Simulation summary

PBE gives MnP-type FeAs [Pnma, #62] (-2.4% (010) biaxial strain) a V/N of 13.2 Å^3/atom. In experiments on unstrained FeAs (Pnma), the volume is 13.81 Å³/atom (diffraction).